Calculated properties

Within GGA-PBEsol, NbNiCuAl (F-43m) (on the lattice of ZrNiCuAl) (remark: doubtful: differences from other cells or methods may come from unequal k-meshes, smearings or other settings; without LO-TO splitting) is found to have an ω_max(Γ) of 254 1/cm.

Within GGA-PBEsol, HfIr3 (Pm-3m) (remark: without LO-TO splitting) is found to have an ω_max(Γ) of 179 1/cm.

Within GGA-PBEsol, NaBiZr2O6 (Imm2) (remark: without LO-TO splitting) is found to have an ω_max(Γ) of 766 1/cm.

Within SevenNet-l3i5 (machine-learned potential), MgLa2 (Cmcm) (-0.5% biaxial strain in the (001) plane) (remark: without LO-TO splitting) is found to have an ω_max(Γ) of 177 1/cm.

ordered AlP0.6Sb0.4 (R3m) was studied in PET-OMAD-S (machine-learned potential) (remark: without LO-TO splitting), where its ω_max(Γ) equals 421 1/cm.

Within rVV10, Sb3InSe2S2Te2 (Cm) (on the lattice of Sb3GaSe2S2Te2) (remark: without LO-TO splitting) is found to have an ω_max(Γ) of 238 1/cm.

HgMn3SeTe3 (P3m1) was studied in GGA-PBEsol (remark: not the ground state; without LO-TO splitting), where its ω_max(Γ) equals 219 1/cm.

LiCaAs (P4/nmm) was studied in SevenNet-l3i5 (machine-learned potential) (remark: doubtful: it relaxed to a cell whose proportions differ from the given one's by over 8%; without LO-TO splitting), where its ω_max(Γ) equals 343 1/cm.

Within GGA-PBEsol, TaVGe (P-62m) (remark: without LO-TO splitting) is found to have an ω_max(Γ) of 348 1/cm.

3R-WS2 (R3m) (-1.6% uniaxial strain along [1-100]) was studied in rVV10 (remark: without LO-TO splitting), where its ω_max(Γ) equals 415 1/cm. Measurements on WS2 (P63/mmc) find a highest zone-centre phonon of 438 cm⁻¹ (at 300 K, by infrared reflectance, on a pressed pellet).

Within r²SCAN+rVV10, WF5 (C2/c) (-1.2% biaxial strain in the (001) plane) (remark: without LO-TO splitting) is found to have an ω_max(Γ) of 731 1/cm. When unstrained WF5 (C2/m) is measured, the highest zone-centre phonon is 751 cm⁻¹ (powder, 295 K, ATR infrared spectroscopy).

Within r²SCAN, Cu4In3GaO8 (P-3m1) (remark: without LO-TO splitting) is found to have an ω_max(Γ) of 730 1/cm.

Within HSE06+D3(BJ), TiHfS2Se2 (P-3m1) (at 6 GPa) (remark: without LO-TO splitting) is found to have an ω_max(Γ) of 375 1/cm.

Within GGA-PBEsol, HfNiBi (F-43m) (+3% biaxial strain in the (110) plane, other dimensions held) (remark: without LO-TO splitting) is found to have an ω_max(Γ) of 174 1/cm.

Within GGA-PBEsol, pyrite-type SnO2 (Pa-3) (remark: without LO-TO splitting) is found to have an ω_max(Γ) of 631 1/cm. In experiments on SnO2 (rutile, P42/mnm), the highest zone-centre phonon is 782 cm⁻¹ (single crystal, B2g, Raman active).

Within PET-OMat-S (machine-learned potential), VTl2F4 (I4/mmm) (+2.4% biaxial strain in the (001) plane) (remark: without LO-TO splitting) is found to have an ω_max(Γ) of 364 1/cm.